DFT results

Compound	Space group	Case	experiment	Theory	Result
L10 FeNi	-	-	Fe0.5Ni0.5 (alloy, Fm-3m): ordered moment 2.6 μB (for Fe, neutron diffraction and magnetometry); FeNi (Fm-3m): saturation magnetisation 1.596 T (298 K)	PBE	maximum local magnetic moment 2.67 μ_B; μ_0M_s 1.68 T; magnitude of the spin polarization at the Fermi level 46 %; energy of the lowest non-ferromagnetic order relative to the ferromagnetic state 76 meV per magnetic atom
Ba2CaPoO6	C2/m	-	-	an optimally tuned hybrid (PBE-based)	tuned short-range exact-exchange admixture 22.0 %; WF spread Ω for the orbital used to tune the hybrid 1.78 Å²
monoclinic CoV2O5	C2/c	-	-	r²SCAN+U	current spin polarization along the optimal direction 0.0 %; largest altermagnetic splitting between spin-up and spin-down bands 0.00 eV; average altermagnetic (AM) splitting of opposite-spin bands 0.000 eV; energy gain of the most stable altermagnetic configuration over the lowest non-altermagnetic one -17.3 meV per magnetic atom
tetragonal Zr2FeCo2NiSi4	P-4m2	-	-	r2SCAN	average volume per atom 13.5 A^3/atom
tetragonal KMnAs	P4/nmm	-	-	r²SCAN+rVV10	ΔEf -0.69 eV per atom
rhombohedral Cs2CaSc2S5	R3m	-	-	r²SCAN+rVV10	density 3.65 g cm⁻³; energy relative to the most stable decomposition products 61 meV/atom; E_coh 4.81 eV per atom
hexagonal YbYGa4	P6/mmm	-	-	r2SCAN	density 7.08 g cm⁻³; energy relative to the most stable decomposition products 25 meV/atom; E_coh 3.61 eV per atom; N(EF) 0.84 per eV per atom
orthorhombic LiMn7IrGe3	Imm2	-	-	r2SCAN	maximum local magnetic moment 3.72 μ_B; μ_0M_s 0.19 T; magnitude of the spin polarization at the Fermi level 53 %; energy of the lowest non-ferromagnetic order relative to the ferromagnetic state -140.9 meV per magnetic atom
V5B10C2	Amm2	-	-	r2SCAN	average volume per atom 7.9 A^3/atom
OsAl2	I4/mmm	no spin	-	r2SCAN	density 9.79 g cm⁻³; E_coh 5.73 eV per atom
triclinic Li2MoO3	P-1	-	-	r²SCAN+U+rVV10	magnetization M 0.00 Bohr magnetons per atom
tetragonal MnFeBeSi	I-4m2	-	-	r2SCAN	ΔEf -0.18 eV per atom
orthorhombic BaLaCuS3	Cmcm	-	-	r²SCAN+rVV10	ΔEf -2.00 eV per atom
monoclinic CuV3O7	C2	-	-	PBE	average volume per atom 12.1 A^3/atom
ZnCrF7	Imma	-	-	r²SCAN+U	density 3.35 g cm⁻³; energy relative to the most stable decomposition products 11 meV/atom
NaSb	P21/c	-	volume 29.80 Å³/atom (diffraction)	r²SCAN+rVV10	average volume per atom 29.2 A^3/atom
tetragonal Mg4BeH4(BH4)6	P-4	-	-	r2SCAN	density 0.61 g cm⁻³; E_coh 3.12 eV per atom
NaLaAlF7	P21	-	-	r²SCANh	magnetization M 0.00 Bohr magnetons per atom
orthorhombic ZrNiB2	Pnma	-	-	PBE	average volume per atom 10.5 A^3/atom
g-C3N4	P-6m2	-	-	HSE06	calculated lowest direct bandgap 2.97 eV
monoclinic MgGeO2(OH)2	P2_1/c	-	-	r²SCAN+rVV10	bulk elastic modulus 175 GPa
tetragonal CsLi4Cl5	P4/nmm	-	-	PBE	average volume per atom 22.1 A^3/atom
tetragonal BaAl2Si2	I4/mmm	-	BaAl2Si2 (Pnma): volume 23.12 Å³/atom (10 K, diffraction)	PBE	average volume per atom 22.6 A^3/atom
hexagonal Be3NbN3	P6_3/mmc	-	-	r2SCAN	density 4.85 g cm⁻³; energy relative to the most stable decomposition products 160 meV/atom; E_coh 5.69 eV per atom
orthorhombic UPtGe	Pnma	-	-	r2SCAN	energy release (−ΔE) for reaction with water ice 2.00 eV per molecule
triclinic As3PTeS4	P-1	-	-	r²SCAN+D4	density 3.51 g cm⁻³
cubic PrMgPb6	Fm-3m	-	-	r²SCAN+rVV10	average volume per atom 28.9 A^3/atom
cubic Os2HfGe	Fm-3m	NM calculation	-	r2SCAN	average volume per atom 15.4 A^3/atom
rhombohedral MoS2	R-3m	-	MoS2 (P63/mmc): formation enthalpy -275.4 kJ/mol (298 K)	r²SCAN+rVV10	ΔEf -0.98 eV per atom
hexagonal Na3InCl6	P6_3/mcm	-	-	r²SCAN+rVV10	ΔEf -1.86 eV per atom
rhombohedral RbYbSe2	R-3m	-	-	r²SCAN+rVV10	bulk elastic modulus 39 GPa
rhombohedral AgNiF3	R-3c	-	-	r²SCAN+U	density 6.10 g cm⁻³